Simulation summary

## wurtzite InN in P6_3mc
PBEsol results
cell volume per atom: 15 Å3/atom
experimental value: volume = 15.39 Å³/atom (diffraction)

## monoclinic ordered Ga0.4Al0.6P in Cm
GFN1-xTB (tight binding) results
cell volume per atom: 22 Å3/atom

## trigonal Ge4Ir in P3_121, -1% uniaxial strain along [11-20]
r2SCAN results
cell volume per atom: 17 Å3/atom

## alpha-CrO4Sr2
r2SCAN results
cell volume per atom: 13 Å3/atom
experimental value: CrO4Sr2 (Pna21): volume = 14.80 Å³/atom (diffraction)

## monoclinic Pt5Yb in Cm, -2% biaxial strain in the (001) plane
SevenNet-l3i5 (machine-learned potential) results
remark: doubtful: the cells may differ in a second way, such as a distortion that only some of them made, so their differences needn't come from the stated change
cell volume per atom: 18 Å3/atom

## tetragonal Ni3PdPt4 in I4/mmm
r2SCAN+rVV10 results
cell volume per atom: 14 Å3/atom

## trigonal C3Ge2Pb5 in P3m1
PET-MAD-S 1.6 (machine-learned potential) results
cell volume per atom: 24 Å3/atom

## C14H12Br4 in P-1, at 0.5 GPa
SevenNet-0+D3(BJ) (machine-learned potential) results
cell volume per atom: 12 Å3/atom
experimental value: C14H12Br4 (P-1) at ambient pressure: volume = 12.28 Å³/atom (100 K, diffraction)

## trigonal Hf2Sn3Te10 in P-3m1
r2SCAN+D3(BJ) results
cell volume per atom: 32 Å3/atom

## monoclinic Co4CuNi3 in P2/m, +1% uniaxial strain along [010]
SevenNet-l3i5 (machine-learned potential) results
cell volume per atom: 11 Å3/atom

## monoclinic Co3Ni3Ru2Ta2Ti2 in Cm
PBEsol results
cell volume per atom: 13 Å3/atom

## orthorhombic CoNiRh4Zr2 in Cmmm
MACE-MPA-0 (machine-learned potential) results
cell volume per atom: 15 Å3/atom

## MoRu2 in C2/m, +2% uniaxial strain along [100]
PET-OMat-S (machine-learned potential) results
cell volume per atom: 15 Å3/atom

## tetragonal CrMoO6 in P4/mmm, at 7.5 GPa
r2SCAN results
cell volume per atom: 12 Å3/atom

## Sn6Ge5Si5 in P3m1
r2SCAN results
cell volume per atom: 26 Å3/atom

## tetragonal BrCs2N3 in P4/mbm
PBEsol+D3(BJ) results
cell volume per atom: 25 Å3/atom

## rock salt AsY
LDA results
cell volume per atom: 23 Å3/atom
experimental value: volume = 24.21 Å³/atom (diffraction)

## NbNi2Zn3 in P4/mmm
PBEsol results
cell volume per atom: 13 Å3/atom

## monoclinic ordered Mg0.25Cd0.75Se in C2/m, +1% uniaxial strain along [100]
CHGNet 0.3.0 (machine-learned potential) results
cell volume per atom: 24 Å3/atom

## Co6NiPd in Pm
PBEsol results
cell volume per atom: 11 Å3/atom

## orthorhombic Pd4V5W3 in Imm2
PET-OMat-S (machine-learned potential) results
cell volume per atom: 15 Å3/atom

## orthorhombic Au5Cr in Cmmm, -3.6% uniaxial strain along [010]
PBEsol results
cell volume per atom: 17 Å3/atom

## C4Cl3CoO4Si in R3, +1.5% uniaxial strain along [11-20]
r2SCAN+D3(BJ) results
cell volume per atom: 19 Å3/atom

## cubic Ni7Ta in Fm-3m
PBEsol results
cell volume per atom: 11 Å3/atom